Simulation summary

compound  space group  case  theory  remark  E_f [eV/atom]  experimental value
Au8SF6  R-3  -  DFT-PBEsol  -  -0.4  -
Al3AgMg3Ge2  P-62m, no. 189  -  DFT-PBEsol  -  -0.2  -
LaCuAl6  P4/mmm  -  DFT-HSE06  doubtful: it includes the strain energy of another functional's geometry  -0.3  -
Mg2Sr3BaSb4  Cm, no. 8  -  vdW-DF  -  -1.1  -
In2Au2S3Se  C2, no. 5  -  MS0  doubtful: it includes the strain energy of another functional's geometry  -0.3  -
NbMoZrN3  P3m1, no. 156  -  DFT-PBEsol  -  -1.1  -
CdCaAsCl  R-3m, no. 166  -  HSE06+D3(BJ)  -  -1.4  -
L10 FePt  P4/mmm  -  r2SCAN-L  -  -0.2  formation enthalpy -45.9 kJ/mol (give or take 0.02)
Al2SrO4  Fd-3m, no. 227  -  DFT-HSE06  doubtful: it includes the strain energy of another functional's geometry  -2.8  Al2SrO4 (α, P21): formation enthalpy -2338.9 kJ/mol (298 K)
GaCoRuZr  F-43m, no. 216  -  WC  -  -0.5  -
CrN2  P-6m2, no. 187  -  RPA@r2SCAN  -  -0.2  -
ZnPt3CaSr  R3m, no. 160  -  DFT-PBEsol  -  -0.8  -
Pd2SiGeS8  P-1, no. 2  -  PET-OMAD-S+D3(BJ) (machine-learned potential)  -  -0.5  -
PbSnBaO3  Cc, no. 9  -  MACE-MPA-0 (machine-learned potential)  -  -1.9  -
VTaC2  P4mm  -  DFT-PBEsol  -  -0.6  -
Ca6Se3S2  C2/m, no. 12  -  MACE-MPA-0+D3(BJ) (machine-learned potential)  -  -1.9  -
LiRbGeF6  P312, no. 149  -  PBEsol+D3(BJ)  -  -2.8  -
ordered Ta0.5Nb0.5N  Pmma, no. 51  -  DFT-HSE06  -  -1.2  -
CdAuAgSiS4  I-4, no. 82  -  DFT-PBEsol  -  -0.4  -
CdCaC2N4  R-3m, no. 166  1 + 1 superlattice  DFT (LDA)  doubtful: it includes the strain energy of another functional's geometry  -0.6  -
Co3Ni2Pt  P4/mmm, no. 123  -  MACE-MPA-0 (machine-learned potential)  -  0.0  -
XA-type CoFe2Si  -  -  DFT-PBEsol  -  -0.4  -
Hf2ScN2  Immm, no. 71  -  DFT-r2SCAN  doubtful: two programs disagree under PBEsol  -1.6  -
Hf2TaIn  P4/mmm  -  optB86b-vdW  -  -0.1  -
Ca3Ga2As4  C2/c  -  r2SCAN+D3(BJ)  -  -1.0  -
YLuInO2  I4mm  -  DFT-r2SCAN  -  -2.7  -
PdAu6  P4/mmm, no. 123  -  DFT (LDA)  -  0.0  -
PbBaFr2F6  R3, no. 146  -  rev-vdW-DF2  doubtful: it includes the strain energy of another functional's geometry  -3.0  -
SnGaCu  F-43m, no. 216  -  DFT-PBEsol  -  0.0  -
TiNbSi  P-62m, no. 189  -  DFT-r2SCAN  -  -0.7  -
HfLi3NaS4  P-43m, no. 215  -  AM05  -  -1.3  -
Mg2Zn2OTe3  Cm  -  MACE-MPA-0 (machine-learned potential)  -  -0.9  -